## SnAg2MnTe4 (I-42m)
HSE06 results
net magnetization: 0.62 μ_B/atom

## Ni3Cu2La (P6/mmm)
HSE06 results
wavenumber of the lowest-lying optical phonon at the Brillouin zone centre (negative if imaginary): 39.08 1/cm

## CaAs2N4 (Cc)
r2SCAN+D4 results
conduction-band effective mass: 0.39 mₑ

## AuTi4SiC2 (P-6m2)
LDA results
enthalpy of formation: -0.81 eV atom⁻¹

## AlPSnS (P3m1)
r2SCAN+rVV10 results
conduction-band effective mass: 0.49 mₑ

## NaIrSe2 (R3m)
LDA results
remark: doubtful: it includes the strain energy of another functional's geometry
enthalpy of formation: -0.57 eV atom⁻¹

## CuAg3 (Pmm2)
r2SCAN results
V/N: 16.0 A^3/atom

## GaBa2 (I4/mmm)
PET-MAD-S 1.6 (machine-learned potential) results
bulk modulus B: 12 GPa

## Ga2Hf6C (P4/mmm), fixed Ti6Ga2C cell
HSE12s results
average DOS within approximately ±0.2 eV of the Fermi level: 0.505 states/eV per atom

## BeCd2ZnTe4 (R3m)
LDA results
conduction-band effective mass: 0.08 mₑ

## Al6IrSi2 (P-62m)
r2SCAN results
V/N: 15.9 A^3/atom

## rhombohedral perovskite AlBiO3, under +2.25% shear between [1-100] and [11-20]
r2SCAN results
remark: without LO-TO splitting
highest Γ-point phonon frequency: 743 1/cm

## Ca4Sr2TeSe4S (C2)
PBEsol results
highest phonon frequency at q = 0 for the cell used in the calculation: 228.6 1/cm
ΔH_mix relative to Sr2Ca4TeSe5 (C2) and Sr2Ca4TeS5 (C2): 1.461 meV atom⁻¹
harmonic average of the effective mass of holes over crystal directions: 0.396 mₑ

## CdHg2ZnTe4 (P-4m2), +1% biaxial strain in the (110) plane
GAM results
wavenumber of the lowest-lying optical phonon at the Brillouin zone centre (negative if imaginary): 15.25 1/cm

## BiNaFr2H2F4 (I4/mmm)
r2SCAN+D3(BJ) results
total (electronic + ionic) dielectric constant: 10.1

## Ca2AlSi (Amm2)
PBEsol results
bulk modulus B: 47 GPa

## GaZnPdCu (F-43m)
mBEEF results
average DOS within approximately ±0.2 eV of the Fermi level: 0.264 states/eV per atom
mean Fermi velocity ⟨vF⟩: 12.18 10⁵ m/s

## beta-HgS (F-43m)
SOGGA11 results
calculated band gap: 0.36 eV
measured: HgS (F-43m): optical gap 0.54 eV (film, absorption edge from transmission and reflection)

## AlPt2TiSr (I-4m2)
HSE06 results
remark: without LO-TO splitting
highest Γ-point phonon frequency: 308 1/cm

## Cd2SrRb2O4 (C2/m)
LDA results
conduction-band effective mass: 0.39 mₑ

## LiO (P42/mnm)
r2SCAN results
remark: without LO-TO splitting
highest Γ-point phonon frequency: 876 1/cm
measured: LiO (P63/mmc): highest zone-centre phonon 788 cm⁻¹ (powder, Raman)

## Ni4Co4AsP3 (I4mm)
PBEsol results
bulk modulus B: 217 GPa

## Ru2CaP2 (I4/mmm), fixed YbRu2P2 cell
PBEsol results
average DOS within approximately ±0.2 eV of the Fermi level: 0.289 states/eV per atom

## TaNb2Cr2Mo (Cmmm), -1.2% biaxial strain in the (010) plane
PBEsol results
average DOS within approximately ±0.2 eV of the Fermi level: 0.758 states/eV per atom
elastic strain energy: 4.903 meV atom⁻¹
mean in-plane stress σ∥ (positive = tensile): -4.330 GPa

## ZnAgYLa (F-43m)
AM05 results
V/N: 24.1 A^3/atom

## Ca3Sr2Rb (P4/mmm)
MS-PBEl results
average DOS within approximately ±0.2 eV of the Fermi level: 1.036 states/eV per atom

## CdAg2Se4 (I41/a), under 2 GPa pressure
PBEsol results
remark: doubtful: the cell's symmetry or starting geometry may have kept it from a lower structure
wavenumber of the lowest-lying optical phonon at the Brillouin zone centre (negative if imaginary): 41.01 1/cm

## ZnMgSSe (P63mc), under 1 GPa pressure
PBEsol results
V/N: 22.2 A^3/atom

## MnCrTa2 (P4/mmm)
r2SCAN+SOC results
average DOS within approximately ±0.2 eV of the Fermi level: 0.745 states/eV per atom

## SnCdAg2Se2Te2 (Fmm2)
TASK results
conduction-band effective mass: 0.09 mₑ

## LiRbGeF6 (P312), under +1.2% shear between [0001] and [1-100]
PBEsol results
elastic strain energy: 0.098 meV atom⁻¹
tangential stress: 0.168 GPa

## WKCsO2F4 (Cm)
PBEsol results
bulk modulus B: 15 GPa